DFT results

1. UAs2 (P4/nmm): GGA-PBE E_form -0.7 eV/atom [measured: formation enthalpy -251 kJ/mol (298 K)]
2. sulvanite-type NbCu3S4: rev-vdW-DF2 E_form -0.6 eV/atom
3. yuanjiangite (SnAu), at the r2SCAN geometry: RPA (remark: from white Sn) E_form -0.1 eV/atom [measured: formation enthalpy -30.5 kJ/mol (at 273 K, by metal solution calorimetry)]
4. rhombohedral perovskite AlLaO3: r2SCAN+rVV10 E_form -3.7 eV/atom [measured: formation enthalpy -1801.6 kJ/mol (perovskite, 298 K)]
5. cerussite (PbCO3) (Pnma): rVV10 E_form -1.5 eV/atom [measured: formation enthalpy -699.6 kJ/mol, or -1.45 eV/atom (orthorhombic, 298 K)]
6. CrB-type ScSi: LAK E_form -0.8 eV/atom
7. CaI2 (P-3m1): PBE0 E_form -1.8 eV/atom [measured: formation enthalpy -535 kJ/mol (298 K)]
8. RhGe (Pnma): r2SCAN0 E_form -0.8 eV/atom [measured: formation enthalpy -110 kJ/mol (by direct synthesis calorimetry)]
9. Ba5B3O9F (Pnma): PBE0 E_form -3.0 eV/atom
10. Nb5Si3 (I4/mcm): PBE+D3 E_form -0.8 eV/atom [measured: formation enthalpy -485.3 kJ/mol (298 K)]
11. NdB4 (P4/mbm): SCAN E_form -0.6 eV/atom [measured: formation enthalpy -266 kJ/mol (give or take 0.016, at 298 K)]
12. Li6Rb5B11O22 (C2): HSE E_form -2.4 eV/atom
13. Mg2EuSb2 (P-3m1): r2SCAN, corrected for spin-orbit coupling E_form -0.9 eV/atom
14. Heusler GaMnRu2: r2SCAN+D3 E_form -0.4 eV/atom
15. BiBa6B3S12 (P21/c): r2SCAN-L E_form -1.6 eV/atom
16. double perovskite WMgBa2O6: rev-vdW-DF2 E_form -3.0 eV/atom
17. L12 Rh3Ti: r2SCAN+D4 E_form -0.7 eV/atom
18. GdSi (Pnma): r²SCAN E_form -0.8 eV/atom
19. hexagonal GaN, at the r2SCAN geometry: RPA E_form -0.6 eV/atom [measured: formation enthalpy -37.7 kcal/mol (standard heat of formation extracted from N2 equilibrium pressure curve, equilibrium N2 pressure)]
20. YbNaP2S6 (P-1): BLYP E_form -0.8 eV/atom
21. Heusler MnCo2Si (Fm-3m): LDA E_form -0.4 eV/atom [measured: formation enthalpy -169.6 kJ/mol (powder, 298 K, high-temperature direct synthesis calorimetry)]
22. A15 Nb3Ge: B3LYP E_form -0.3 eV/atom
23. Al6BeO10 (P21/c): rVV10 E_form -3.2 eV/atom [measured: Al6BeO10 (phase not stated): formation enthalpy -1342.6 kcal/mol (298 K)]
24. TlBiTe2 (R-3m): LAK E_form -0.3 eV/atom